DFT results

formula & symmetry & case & functional & remark & cell volume per atom [Å³/atom] & experiment \\
\hline
CsSrBi & P4/nmm & 3 GPa & SG4 & - & 41.9 & - \\
Rn & P63/mmc & - & rVV10 & - & 59.1 & - \\
AuCu3Sn4 & P-3m1 & -0.5% uniaxial strain along [11-20] & DFT (PBEsol) & - & 19.3 & - \\
Mg₆TiO₈ & Fm-3m & - & TM & - & 10.0 & - \\
Cs₄Tl₄Te₄SeS & P-1 & biaxial ε∥ = -0.75%, (001) plane & GAM & - & 47.3 & - \\
NbV₂Sb & Ama2 & - & DFT (r2SCAN) & - & 16.1 & - \\
KAgO2 & C2/c & - & SevenNet-l3i5 (machine-learned potential) & - & 20.9 & - \\
antiperovskite Sr₃SnO & Pm-3m & - & hybrid DFT (HSE06) & - & 27.3 & - \\
CuAuNiSn2 & P3m1 & - & TM & - & 17.2 & - \\
Ti4InGeN2 & P-6m2 & - & DFT (PBEsol) & - & 13.2 & - \\
U2PtC2 & I4/mmm & - & DFT (r2SCAN) & doubtful & 15.9 & - \\
Ni₂AuAgPb₄ & P2/m & - & r²SCAN+rVV10 & - & 21.3 & - \\
Ni₂PtCu₄Al₃ & P3m1 & 4 GPa & PET-OMat-S (machine-learned potential) & - & 13.8 & - \\
Lu₃Si₇ & Cmmm & - & r²SCAN+SOC & - & 17.4 & - \\
Tl & Im-3m & - & PET-OMat-S (machine-learned potential) & - & 31.4 & volume = 29.25 Å³/atom (diffraction) \\
VNi₇Ge₂ & I4/mmm & - & DFT (r2SCAN) & - & 12.3 & - \\
URe2 & Cmcm & - & DFT (LDA) & - & 17.3 & volume = 18.12 Å³/atom (diffraction) \\
C15 NbCo2 & Fd-3m & - & DFT (PBEsol) & - & 12.2 & volume = 12.95 Å³/atom (diffraction) \\
C₂N₂O₆S₂ & C2/c & 6 GPa & SevenNet-0+D3(BJ) (machine-learned potential) & - & 10.9 & - \\
Au₄In₃Sn₃Sb₂ & R3m & biaxial ε∥ = -0.5%, (0001) plane & DFT (PBEsol) & - & 24.5 & - \\
TaCo3Si5 & I-4m2 & - & hybrid DFT (HSE06) & - & 13.2 & - \\
LaInZnTe₃ & Cmcm & - & DFT (PBEsol) & - & 31.9 & - \\
Nb₅Si₃ (pentaniobium trisilicide) & I4/mcm & - & PET-OMAD-S (machine-learned potential) & - & 15.8 & volume = 15.91 Å³/atom (diffraction) \\
PbSi₅Ge₆ & P3m1 & 1 GPa & hybrid DFT (HSE06) & - & 22.5 & - \\